Simulation summary

## Y$_{3}$GaO$_{6}$ (Cmc2$_{1}$)
r2SCAN meta-GGA results
remark: doubtful
orientationally averaged effective hole mass (harmonic average): 1.900 mₑ

## Ba6Ni5O15 (R32)
BEEF-vdW results
total magnetic moment per atom: 0.1 μ_B/atom

## Zn4N (Pm-3m)
DFT-LDA results
atomic volume: 13 Å³ per atom

## TiNi$_{6}$As (P4/mmm)
DFT (PBEsol) results
atomic volume: 11 Å³ per atom

## NbMoCu3Al3 (Pmm2)
MACE-MPA-0 (machine-learned potential) results
bulk modulus K: 136 GPa

## C$_{4}$F$_{6}$ (R-3m), at 1.5 GPa
rVV10 results
atomic volume: 12 Å³ per atom

## Cs$_{4}$Na$_{2}$SbP (P-6m2)
DFT (PBEsol) results
remark: without LO-TO splitting
ω$_{max}$(Γ): 158 cm⁻¹

## La$_{2}$GaTe (R-3m)
PET-MAD-S 1.6 (machine-learned potential) results
Debye characteristic temperature from elastic data: 189.4 K

## GePBr (P6$_{3}$mc), at 1 GPa
rev-vdW-DF2 results
lowest optical-branch frequency at the BZ center (negative for an imaginary mode): -57.13 cm⁻¹

## Ag$_{5}$Al (Cmmm)
MS-B86bl results
remark: doubtful: it includes the strain energy of another functional's geometry
formation enthalpy: -0.1 eV/atom

## Sc$_{4}$PdAg$_{2}$Ga (R-3m)
LAK results
remark: doubtful: it includes the strain energy of another functional's geometry
formation enthalpy: -0.4 eV/atom

## ordered Mg$_{0.25}$Zn$_{0.75}$Co (P4/mmm)
DFT (PBEsol) results
lowest optical-branch frequency at the BZ center (negative for an imaginary mode): 95.84 cm⁻¹

## Hf$_{2}$NbGe$_{2}$ (P4/mbm)
MACE-MPA-0 (machine-learned potential) results
atomic volume: 18 Å³ per atom

## Rb$_{2}$GeSe$_{2}$O$_{8}$ (R-3m)
SevenNet-l3i5 (machine-learned potential) results
remark: without LO-TO splitting
ω$_{max}$(Γ): 918 cm⁻¹

## RbTaP$_{2}$O$_{8}$ (C2/m), +1% uniaxial strain along [001]
DFT (PBEsol) results
remark: doubtful
orientationally averaged effective hole mass (harmonic average): 3.300 mₑ

## Fe$_{4}$Pt$_{3}$Ag$_{2}$ (C2/m)
EAM (force field) results
atomic volume: 14 Å³ per atom

## Y$_{3}$RuSn$_{3}$Ge$_{2}$ (P-62m), -0.75% uniaxial strain along [1-100]
PET-OMat-S (machine-learned potential) results
atomic volume: 23 Å³ per atom

## Ba$_{3}$Mg$_{2}$Cu$_{2}$Bi$_{4}$ (P-3m1), +2% biaxial strain in the (0001) plane, other dimensions held
B1WC results
remark: doubtful: the run may have ended in a false, metastable or unconverged electronic or spin state
calculated direct band gap: 0.347 eV

## KAu$_{2}$P (I-42d), +1.5% biaxial strain in the (001) plane, other dimensions held
MACE-MPA-0 (machine-learned potential) results
remark: doubtful
E$_{strained}$ − E$_{unstrained}$: 2.111 meV atom⁻¹
direction-averaged in-plane stress σ$_{ip}$ (positive for tension): 0.697 GPa

## Hf$_{4}$O$_{4}$TeS$_{3}$ (I4mm)
SevenNet-0+D3(BJ) (machine-learned potential) results
C44: 20.26 GPa
Poisson's ratio (Voigt–Reuss–Hill average): 0.241
v$_{L}$ (polycrystal): 3.547 km s⁻¹
v$_{t}$ (polycrystal): 2.072 km s⁻¹
Debye characteristic temperature from elastic data: 272.6 K

## Ru$_{4}$AgGa$_{5}$ (P4/mmm)
DFT (PBEsol) results
DOS near E$_{F}$ (about ±0.2 eV): 0.607 states/eV per atom
G$_{H}$: 63.48 GPa
Young's modulus (Voigt–Reuss–Hill average): 170.9 GPa
C11: 267.6 GPa
C12: 146.1 GPa
C13: 156.5 GPa

## Nb$_{4}$W$_{5}$ (C2/m)
r2SCAN meta-GGA results
atomic volume: 17 Å³ per atom

## LaPd$_{3}$B (Pm-3m)
DFT (PBEsol) results
atomic volume: 16 Å³ per atom
lab value: volume 15.13 Å³/atom (diffraction)

## YSc$_{4}$GaN$_{6}$ (P2/m), +4.5% uniaxial strain along [100]
DFT (PBEsol) results
E$_{strained}$ − E$_{unstrained}$: 21.40 meV atom⁻¹
longitudinal stress in uniaxial tension (+) or compression (−): 12.93 GPa